Computed values

compound & space group & case & functional & result & lab value \\
\hline
tetragonal La$_{3}$Zr$_{3}$In$_{2}$C$_{2}$ & P-4m2 & in the unit cell of Sr$_{3}$Zr$_{3}$In$_{2}$C$_{2}$ & revTPSS & density of states within about 0.2 eV of the Fermi level 0.564 states/eV per atom & - \\
tetragonal FeNiB$_{2}$ & I-4m2 & -4.5% (110) biaxial strain & DFT (PBE) & density of states within about 0.2 eV of the Fermi level 0.531 states/eV per atom; spin polarisation near the Fermi level -53.34 %; largest spin moment on one atom 0.973 μB & - \\
tetragonal WNbGe$_{2}$Si$_{2}$ & P4mm & - & DFT (PBE) & density of states within about 0.2 eV of the Fermi level 0.273 states/eV per atom; Drude plasma energy (mean over directions) 3.688 eV; Drude plasma energy (in the basal plane) 4.233 eV; Drude plasma energy (along c) 2.227 eV; resistivity times mean free path, ρλ (mean over directions) 21.47 10⁻¹⁶ Ω m²; resistivity times mean free path, ρλ (in the basal plane) 16.42 10⁻¹⁶ Ω m² & - \\
tetragonal Pr$_{2}$CuO$_{4}$ & I4/mmm & - & DFT (PBE) & density of states within about 0.2 eV of the Fermi level 2.762 states/eV per atom; spin polarisation near the Fermi level 97.50 %; largest spin moment on one atom 1.738 μB & ordered moment = 0.45 μB (single crystal, for Cu, 20 K, single-crystal neutron diffraction) \\
LaMoGe3 & P63/mmc & - & DFT (PBEsol) & density of states within about 0.2 eV of the Fermi level 0.378 states/eV per atom & - \\
trigonal SnZrReSe$_{6}$ & P3m1 & - & rev-vdW-DF2 & density of states within about 0.2 eV of the Fermi level 0.367 states/eV per atom; spin polarisation near the Fermi level 41.50 %; largest spin moment on one atom 0.824 μB & - \\
tetragonal Co$_{2}$SSe & P4mm & - & DFT (r2SCAN) & density of states within about 0.2 eV of the Fermi level 0.845 states/eV per atom; mean Fermi velocity 2.937 10⁵ m/s; spin polarisation near the Fermi level 50.34 %; largest spin moment on one atom 0.449 μB & - \\
monoclinic VTiSi$_{2}$ & P2$_{1}$/m & - & DFT (PBEsol) & density of states within about 0.2 eV of the Fermi level 0.682 states/eV per atom & - \\